Simulation summary

We ran DFT (PBEsol) on Sr2AuO2Cl (space group No. 166) (same cell size and shape as Sr2AuO2Br) (remark: without LO-TO splitting) and found that its highest Γ-point phonon frequency is 582 1/cm.
When Sr2CaPbTe4 (space group No. 10) (+1% strain applied along the [001] axis) is calculated with BEEF-vdW (remark: without LO-TO splitting), the highest Γ-point phonon frequency is 164 1/cm.
When GaAl2P3 (space group No. 71) is calculated with PET-OMAD-S (machine-learned potential) (remark: without LO-TO splitting), the highest Γ-point phonon frequency is 311 1/cm.
When MgCdZn3Se5 (space group No. 160) (same cell size and shape as MgCdZn3S5) is calculated with r2SCAN meta-GGA (remark: without LO-TO splitting), the highest Γ-point phonon frequency is 392 1/cm.
When K2HfTeO6 (space group No. 225) is calculated with LDA+U (remark: without LO-TO splitting), the highest Γ-point phonon frequency is 858 1/cm.
In the lab, unstrained MgSiO3 (R-3) shows a highest zone-centre phonon of 802 cm⁻¹ (powder, 293 K, Raman spectroscopy). When akimotoite (MgSiO3) (space group R-3) (+1.5% uniaxial strain along [0001]) is calculated with r2SCAN meta-GGA (remark: without LO-TO splitting), the highest Γ-point phonon frequency is 789 1/cm.
When Ga3Al3Sb4As2 (space group No. 156) is calculated with PET-OMat-S (machine-learned potential) (remark: without LO-TO splitting), the highest Γ-point phonon frequency is 326 1/cm.
We ran SevenNet-0 (machine-learned potential) on Mg2Zn3S4Te (space group No. 160) (biaxial ε∥ = +1.5%, (0001) plane) (remark: without LO-TO splitting) and found that its highest Γ-point phonon frequency is 367 1/cm.
When Sc3InYN5 (space group Imm2) is calculated with PBE0 (remark: without LO-TO splitting), the highest Γ-point phonon frequency is 643 1/cm.
We ran vdW-DF2 on In4P2AsSb (space group No. 156) (biaxial ε∥ = -3%, (0001) plane) (remark: without LO-TO splitting) and found that its highest Γ-point phonon frequency is 279 1/cm.
We ran PET-OMat-S (machine-learned potential) on RbBaAgVSe4 (space group No. 82) (remark: without LO-TO splitting) and found that its highest Γ-point phonon frequency is 310 1/cm.
When B4PAsSb2 (space group No. 25) is calculated with DFT (PBEsol) (remark: without LO-TO splitting), the highest Γ-point phonon frequency is 699 1/cm.